With r2SCAN+rVV10, we obtain for Cs$_{3}$AgCd$_{2}$Br$_{8}$ (#164) a computed VBM–CBM gap of 2.54 eV.
Calculations on Ba$_{6}$Fe$_{25}$S$_{27}$ (#115) with HSE yield a computed VBM–CBM gap of 0.91 eV.
With r²SCAN, we obtain for YScCSe (#164) a computed VBM–CBM gap of 0.00 eV.
With r2SCAN+rVV10, we obtain for CaPu$_{2}$Te$_{4}$ (#122) a computed VBM–CBM gap of 0.50 eV.
With r2SCAN+rVV10, we obtain for Cs$_{2}$RbTl$_{3}$Br$_{6}$ (#12) a computed VBM–CBM gap of 3.49 eV.
With r²SCAN, we obtain for Ti$_{2}$Ir$_{5}$Si (#55) a computed VBM–CBM gap of 0.00 eV.
With r²SCAN, we obtain for Pu2(CN2)3 (C2/m) a computed VBM–CBM gap of 0.38 eV.
With HSE, we obtain for KH$_{2}$PO$_{4}$ (#13) a computed VBM–CBM gap of 6.79 eV. As measured, KH2PO4 (tetragonal paraelectric, I-42d) has a band gap of 7.6 eV.
Calculations on C9H13N3O4 (P-1) with HSE yield a computed VBM–CBM gap of 4.04 eV.
With r²SCAN, we obtain for Cs$_{5}$Hg$_{19}$ (#87) a computed VBM–CBM gap of 0.00 eV.
Calculations on NpPS$_{4}$ (#142) with HSE yield a computed VBM–CBM gap of 2.93 eV.
Calculations on MoTeSe (#164) with HSE yield a computed VBM–CBM gap of 0.93 eV.